First-principles data

DFT (r2SCAN) run on W2TiMoSe8 (Pmm2), at 1 GPa finished: density of states within about 0.4 eV of the Fermi level = 0.247 states/eV per atom
DFT-LDA run on BaGe (barium monogermanide) (Cmcm) finished: volume = 30 Å³ per atom [experiment: volume = 32.45 Å³/atom (diffraction)]
r2SCAN+D3(BJ) run on Zn3S2Te (I-4m2) finished: bulk modulus = 69 GPa
hybrid DFT (HSE06) run on VSSe, free-standing 2D crystal (remark: doubtful: this k-mesh is coarse for a metal) finished: work function = 5.4 eV
DFT (PBE) run on ordered Zr0.25Ti0.75Si (Pm) finished: density of states within about 0.2 eV of the Fermi level = 0.317 states/eV per atom
PW91 run on AgCo7O8 (R-3m) finished: theoretical band gap = 0.0 eV
DFT (PBEsol) run on LaRu3Si2 (P6/mmm) finished: lattice constant a = 5.625 Å, lattice constant c = 3.573 Å, density = 8.449 g/cm³, mean distance to the nearest neighbour = 2.553 Å, shortest distance from Ru to its first shell of neighbours = 2.414 Å, longest distance from Ru to its first shell of neighbours = 2.414 Å [experiment: a = 5.676, c = 3.558 Å (powder XRD at room temperature)]
DFT (PBEsol) run on Ag2CuSn (P3m1), at 2 GPa finished: volume = 17 Å³ per atom
DFT-LDA run on ordered PtS0.5Te0.5, free-standing 2D crystal, uniaxially strained by -1% along a shortest lattice vector (remark: doubtful) finished: work function = 4.8 eV
DFT-LDA run on Zr2CN (P4/mmm), -1.5% [001] uniaxial strain finished: lowest optical phonon at the zone centre (negative if imaginary) = 224.4 cm⁻¹
DFT (r2SCAN) run on Ti2TaAlRu4 (P4/mmm) finished: density = 10.11 g/cm³, mean distance to the nearest neighbour = 2.662 Å, lattice constant a = 4.357 Å, lattice constant c = 6.128 Å, mean distance from the Al site to its 8 nearest neighbours = 2.661 Å
r2SCAN+D3(BJ) run on ordered GaSe0.75S0.25 (P3m1) finished: theoretical smallest direct gap = 1.459 eV
GW (G0W0 from PBE) run on In2AuCl3 (P-3m1) finished: theoretical band gap = 1.8 eV
HSE06@PBE run on ordered GaSe0.5S0.5, free-standing 2D crystal, biaxial strain ε_∥ = +1% (remark: doubtful) finished: ionization potential = 6.4 eV
DFT (r2SCAN) run on chalcopyrite CdGeAs2 (I-42d) finished: lattice constant a = 5.985 Å, lattice constant c = 11.31 Å, density = 5.493 g/cm³, mean distance to the nearest neighbour = 2.498 Å [experiment: a = 5.93, c = 11.22 Å (experimental value quoted from earlier work), density = 5.614 g/cm³ (tetragonal, single crystal)]
DFT (PBE) run on EuAl2Si2 (P-3m1), +1.5% strain along the [0001] axis, no transverse cell relaxation finished: net magnetic moment = 1.4 μB per atom [experiment: unstrained EuAl2Si2 (P-3m1): saturation moment per atom = 1.4 μB (single crystal, in a saturating field, 2 K, SQUID magnetisation)]
PBE+D3(BJ) run on PbZnSSe (P3m1), -1.5% [1-100] uniaxial strain finished: mean transverse strain = 0.414 %
CHGNet 0.3.0 (machine-learned potential) run on ScMg2Se3F (P-6m2), (0001) in-plane biaxial strain of -3% finished: volume = 18 Å³ per atom
DFT (PBE) run on ZnSiN2 (zinc silicon nitride) (P21/c), (001) in-plane biaxial strain of -1% (remark: doubtful) finished: hole mass (harmonic mean over directions) = 1.144 m_e
PBEsol+U run on zinc aluminate spinel, (001) in-plane biaxial strain of +2.4% finished: hole mass (harmonic mean over directions) = 1.402 m_e
MACE-MPA-0 (machine-learned potential) run on InGaPAs (P1), ordered, space group P1, 58% unlike pairs finished: energy relative to the I212121 order = 0.258 meV/atom
DFT (PBEsol) run on C (carbon), free-standing 2D crystal, uniaxially strained in-plane by +2%, normal to a shortest lattice vector, remaining dimensions unchanged (remark: doubtful: the k-mesh, or the interpolation on it, may be too coarse; without LO-TO splitting) finished: highest zone-center phonon frequency = 1533 cm⁻¹
DFT (PBEsol) run on BaCaZr2O6 (Amm2) finished: energy relative to the P4/mmm (form 1) structure = -25.18 meV/atom
vdW-DF-C09 run on CuCoTiO4 (Imma), under biaxial strain of -1.5% in the (001) plane, other dimensions fixed finished: theoretical smallest direct gap = 0.576 eV
PBE+D3(BJ) run on ordered Ba0.5Sr0.5F2 (P4/mmm) finished: volume = 19 Å³ per atom
hybrid DFT (HSE06) run on 2H-copper indium oxide finished: theoretical band gap = 1.7 eV
DFT (r2SCAN) run on RbHg2AsSe (I-4m2) finished: formation energy = -0.4 eV per atom
vdW-DF-cx run on Ni2GaAs (Pmc21), under +4.5% shear between [010] and [001] finished: theoretical band gap = 0.0 eV
SevenNet-0 (machine-learned potential) run on InPS4 (I-4), (001) in-plane biaxial strain of -1% finished: volume = 26 Å³ per atom [experiment: unstrained InPS4 (I-4): volume = 23.87 Å³/atom (diffraction)]
hybrid DFT (HSE06) run on ZrSSe, sheet, +2% biaxial strain in its plane finished: theoretical band gap = 1.6 eV
PW91 run on SiGe (P63/mmc) (remark: doubtful: it includes the strain energy of another functional's geometry) finished: formation energy = 0.4 eV per atom
PET-OMat-S (machine-learned potential) run on δ-titanium nitride, +1.5% [001] uniaxial strain finished: volume = 10 Å³ per atom [experiment: unstrained TiN (Fm-3m): volume = 9.51 Å³/atom (diffraction)]